Calculated properties

rVV10 run on Kr (Fm-3m) finished: cell volume per atom = 42.1 Å³/atom
EAM (force field) run on Ti6MoCu (Cmmm) finished: cell volume per atom = 16.7 Å³/atom
LDA run on FeB (P-6m2) finished: cell volume per atom = 7.8 Å³/atom; vs experiment: FeB (Pnma): volume = 8.23 Å³/atom (300 K, diffraction)
r2SCAN run on Ge2ZrSnO6 (Pm) finished: cell volume per atom = 13.8 Å³/atom
PBEsol run on MnBiNO (P4/nmm), pressure: 12 GPa finished: cell volume per atom = 12.1 Å³/atom
MACE-MPA-0 (machine-learned potential) run on ordered Cd0.75Hg0.25S0.5Se0.5 (R-3m) finished: cell volume per atom = 22.5 Å³/atom
SevenNet-0 (machine-learned potential) run on BaTiPb2O6 (F-43m) finished: cell volume per atom = 14.3 Å³/atom
r²SCAN+D3(BJ) run on C10H4Bi2S2 (P21/c), -1% (001) biaxial strain finished: cell volume per atom = 14.0 Å³/atom
optB88-vdW run on TaSe2 (Fmm2), -1% biaxial strain in the (010) plane finished: cell volume per atom = 22.8 Å³/atom; vs experiment: unstrained TaSe2 (P63/mmc): volume = 21.75 Å³/atom (diffraction)
PBEsol run on PrNi5 (P6/mmm), +1.6% biaxial strain in the (0001) plane finished: cell volume per atom = 13.3 Å³/atom; vs experiment: unstrained PrNi5 (P6/mmm): volume = 14.12 Å³/atom (diffraction)
MEAM (force field) run on delta-Pd2Al3 (P-3m1), -2% uniaxial strain along [1-100] finished: cell volume per atom = 14.8 Å³/atom
HSE06 run on rock salt SnS (Fm-3m) finished: cell volume per atom = 24.3 Å³/atom; vs experiment: volume = 24.39 Å³/atom (diffraction)
SevenNet-0 (machine-learned potential) run on ReCo3 (P63/mmc) finished: cell volume per atom = 11.4 Å³/atom
SevenNet-l3i5 (machine-learned potential) run on ScBiS3 (P-1) finished: cell volume per atom = 25.8 Å³/atom
r2SCAN run on ordered Cd0.5Hg0.25Zn0.25S (Pm), +1.5% (001) biaxial strain finished: cell volume per atom = 24.4 Å³/atom
r²SCAN+D3(BJ) run on ordered Hf0.5Zr0.5S0.5Te0.5Se (Pm) finished: cell volume per atom = 26.3 Å³/atom
AM05 run on TiZn7 (Fm-3m) finished: cell volume per atom = 14.1 Å³/atom
TPSS run on KP3O8 (C2/m) finished: cell volume per atom = 12.9 Å³/atom
r2SCAN run on BaLa2SnO6 (P4/mmm) finished: cell volume per atom = 18.6 Å³/atom
r²SCANh run on CdSbP (C2) finished: cell volume per atom = 26.7 Å³/atom
PBEsol run on Cr4BC (I422), -0.8% (001) biaxial strain finished: cell volume per atom = 8.8 Å³/atom
r2SCAN run on Ti2S3 (R-3), -1.5% uniaxial deformation along [11-20] finished: cell volume per atom = 17.5 Å³/atom
PBEsol run on PbCd4SSe4 (R3m) finished: cell volume per atom = 22.9 Å³/atom
r2SCAN run on Ba4ZrSn2RuO12 (R-3m) finished: cell volume per atom = 15.0 Å³/atom
r²SCAN+D3(BJ) run on SrCaP4O8 (Cm) finished: cell volume per atom = 15.5 Å³/atom
HSE06 run on ZnSb2O6 (C2/m), pressure: 5 GPa finished: cell volume per atom = 11.8 Å³/atom; vs experiment: ZnSb2O6 (P42/mnm) at ambient pressure: volume = 11.19 Å³/atom (diffraction)
HSE06 run on Mg2HfGeO6 (R3) finished: cell volume per atom = 10.5 Å³/atom
r2SCAN run on Cu2AlBS4 (P1) finished: cell volume per atom = 16.3 Å³/atom
r2SCAN run on ordered Ba0.75Ca0.25Te (P4/mmm) finished: cell volume per atom = 41.5 Å³/atom
r²SCAN+D3(BJ) run on C4H9NO2Se (P-1) finished: cell volume per atom = 8.9 Å³/atom
r²SCAN+D3(BJ) run on As2SO2 (C2), +4.5% (001) biaxial strain finished: cell volume per atom = 20.5 Å³/atom
LDA run on InBiSe2 (R3m) finished: cell volume per atom = 27.4 Å³/atom